Simulation summary

When rhombohedral Zn3Sn2O5 [R3m] is calculated with PBEsol, the calculated bandgap is 0.19 eV.
When rhombohedral Ni12PtFe2Mn [R-3m] is calculated with optB88-vdW, the calculated bandgap is 0.00 eV.
We ran PW91 on Heusler Co2FeSi (ε_biax = -0.5% in the (001) plane) and found that its calculated bandgap is 0.00 eV.
When MgSnPbBr6 [P312] (at 4 GPa) is calculated with HSE06@PBE, the calculated bandgap is 2.36 eV.
We ran PBE on tetragonal ScInN2 [P4/mmm] and found that its calculated bandgap is 0.44 eV.
We ran PBE+D3(BJ) on rhombohedral Al5P2As2Sb [R3m] and found that its calculated bandgap is 0.33 eV.
When trigonal Si3Ge2Sn [P3m1] (ε_biax = +1.2% in the (0001) plane) is calculated with PBEsol0, the calculated bandgap is 1.13 eV.
When Co2NiSi6 [P-3m1] (at 12 GPa) is calculated with PBEsol, the calculated bandgap is 0.00 eV.
We ran r2SCAN on monoclinic HfSi3O8 [P2] and found that its calculated bandgap is 5.32 eV.
When hexagonal YH2Cl [P6/mmm] is calculated with PBEsol, the calculated bandgap is 0.00 eV.
When BaSnO3 [Imma] (+1.6% uniaxial strain along [001]) is calculated with HSE06@PBE, the calculated bandgap is 2.40 eV. In the lab, BaSnO3 (cubic) shows a band gap of 2.95 eV (single crystal, indirect, undoped, optical absorption).
We ran RPBE on orthorhombic MoWNb2 [Pmm2] and found that its calculated bandgap is 0.00 eV.
We ran PBEsol on orthorhombic Si7C3 [Imm2] (8 GPa) and found that its calculated bandgap is 0.00 eV.
When zinc-blende ZnS [F-43m] is calculated with HSE06@PBE, the calculated bandgap is 3.31 eV. In experiments on ZnS (F-43m), the band gap is 3.6 eV (sphalerite).
When monoclinic BaGeP2O8 [C2/m] (constrained to the BaMoP2O8 lattice) is calculated with HSEsol, the calculated bandgap is 5.51 eV.
When GaAlN2 [P3m1] (+1% biaxial strain in the (0001) plane, other dimensions held) is calculated with PW91, the calculated bandgap is 2.77 eV.
We ran WC on theta-Al2O3 (uniaxial strain ∥ [010]: +4.5%) and found that its calculated bandgap is 4.13 eV. Experimentally, unstrained Al2O3 (θ, C2/m) has a band gap of 7.4 eV.
We ran AM05 on monoclinic W3Ta2C2N3 [Pm] and found that its calculated bandgap is 0.00 eV.
When CuAu-ordered Ga2AsSb is calculated with vdW-DF-cx, the calculated bandgap is 0.00 eV. When GaAs0.5Sb0.5 (alloy, F-43m) is measured, the band gap is 0.81 eV.
When a two-dimensional (2D) nanosheet of LaOBiS2 (both in-plane lattice constants changed by +3%) is calculated with HSE06@PBE, the calculated bandgap is 1.41 eV.
We ran PBEsol on CuPt-ordered In2AsSb [R3m] (ε_biax = -1.5% in the (10-10) plane) and found that its calculated bandgap is 0.00 eV. As measured, InAs0.50Sb0.50 (alloy, zinc blende, F-43m) has a band gap of 0.11 eV (film, 5 K, magneto-infrared transmission).
We ran r²SCANh on tetragonal Zr2CaPbO6 [P4/mmm] and found that its calculated bandgap is 3.99 eV.
When rhombohedral Ta2LiNaO6 [R3] is calculated with HSE06@PBE, the calculated bandgap is 5.20 eV.
When orthorhombic Si2CGe [Pmm2] is calculated with WC, the calculated bandgap is 0.00 eV.
We ran PBE on MgZnO2 [P-6m2] (-1.5% biaxial strain in the (10-10) plane) and found that its calculated bandgap is 1.28 eV. Measurements on MgZnO2 (alloy, P63mc) find a band gap of 4.5 eV (film).
We ran PBEsol on tetragonal CdIn2 [I4/mmm] and found that its calculated bandgap is 0.00 eV.
When hexagonal Ga2TeSe [P-6m2] is calculated with optB86b-vdW (remark: doubtful: the gap is so narrow that the bands may be crossed or inverted), the calculated bandgap is 0.12 eV. In experiments on GaTe0.5Se0.5 (alloy, monoclinic, C2/m), the band gap is 1.8 eV (nanostructure, photoluminescence).
When trigonal Zr2SSe3 [P-3m1] (P-3m1 configuration, 12% heteroatomic pairs) is calculated with vdW-DF-cx, the calculated bandgap is 0.19 eV.
We ran WC+SOC on Mg2Ge [Fm-3m] (on the lattice of Mg2Sn) (remark: doubtful: the gap is so narrow that the bands may be crossed or inverted) and found that its calculated bandgap is 0.05 eV. In the lab, unstrained Mg2Ge (Fm-3m) shows a band gap of 0.57 eV (optical indirect gap).
When monoclinic Ge4N4OS [Cm] (uniaxial strain ∥ [010]: -1%) is calculated with PBE+D3, the calculated bandgap is 2.82 eV.
When tetragonal SnSi4C5 [I-4] (3 GPa) is calculated with PBE0@PBE, the calculated bandgap is 3.12 eV.
We ran rSCAN on monoclinic BeLi2SiO4 [Pc] (uniaxial strain ∥ [010]: +0.75%) and found that its calculated bandgap is 6.79 eV.